Simulation summary

LAK gives SrGeTeO<sub>6</sub> [P312] a computed electronic band gap from the Lebeda–Aschebrock–Kümmel (LAK) meta-GGA of 4.26 eV.
LAK gives α-CuInSe<sub>2</sub> a computed electronic band gap from the Lebeda–Aschebrock–Kümmel (LAK) meta-GGA of 0.33 eV. When it is measured, the band gap is 1.04 eV (chalcopyrite, single crystal, 300 K, spectroscopic ellipsometry).